Within PBE+D3, a 2D sheet of Zn₂PI (bilayer, parallel stacking, I over I) (remark: doubtful) is found to have an electron affinity of 3.71 eV.
Within DFT (PBEsol), ZnCdSeTe [P3m1, no. 156] ((4,4) superlattice) is found to have a density of 5.717 g/cm³, a mean distance to the nearest neighbour of 2.575 Å, a lattice constant a of 4.270 Å, a lattice constant c of 28.29 Å, a mean distance from Cd to its 4 nearest neighbours of 2.686 Å and a mean distance from Zn to its 4 nearest neighbours of 2.577 Å.
Be₂Fe₂CoNiSi₂ [P-4m2, no. 115] ((2,2) superlattice) was studied in DFT (PBEsol), where its density of states within about 0.4 eV of the Fermi level equals 0.391 states/eV per atom.
Within DFT (LDA), ThSiTe [I4/mmm, no. 139] is found to have a computed band gap of 0.00 eV.
Within PBE+rVV10L, a sheet of HfSeTe is found to have a work function of 4.81 eV.
A 2D sheet of WSeTe was studied in optB86b-vdW (remark: doubtful), where its electron affinity equals 3.31 eV.
Cd₂Hg₂S₃Se [Pmm2, no. 25] ((2,2) superlattice) was studied in DFT (r2SCAN), where its electron effective mass equals 0.05 electron masses.
Zr2TaNbN4 [Cm] (1 + 1 superlattice) was studied in DFT (r2SCAN), where its density equals 9.408 g/cm³, its mean distance to the nearest neighbour equals 2.221 Å, its lattice constant a equals 12.26 Å, its lattice constant b equals 3.068 Å, its lattice constant c equals 5.331 Å and its β of the conventional cell equals 115.6 °.
Within PET-MAD-S 1.6 (machine-learned potential), AlGaNP [Pc, no. 7] ((2,2) superlattice) is found to have an elastic Debye temperature of 544.8 K.
A 2D sheet of Ge₂Sb₂S₅ (bilayer, parallel stacking, S above subsurface S) was studied in DFT (LDA), where its ionization energy equals 5.63 eV.
Within r2SCAN+rVV10, MnCdPI [P3m1, no. 156] is found to have a magnetic moment of 1.12 μB per atom.
w-AlN was studied in PET-OMat-S (machine-learned potential), where its volume equals 10.6 Å³ per atom. As measured, it has a volume of 10.43 Å³/atom (diffraction).
Within MACE-MPA-0 (machine-learned potential), Fe4NiPtB6 [Amm2] (1 + 1 superlattice) (remark: doubtful: it relaxed to a cell whose proportions differ from the given one's by over 8%) is found to have a bulk modulus of 245 GPa.
Within DFT (PBEsol), Co2NiPdSi3Ge [Pm] (2 + 2 superlattice) (remark: doubtful: it includes the strain energy of another functional's geometry) is found to have a formation energy of -0.52 eV per atom.
Within DFT (r2SCAN), CoNiGeSi [Pm, no. 6] is found to have a density of states within about 0.4 eV of the Fermi level of 0.338 states/eV per atom.
Li₂SrTaNbO₇ [I4mm, no. 107] ((1,1) superlattice) was studied in DFT (PBEsol), where its computed band gap equals 1.59 eV.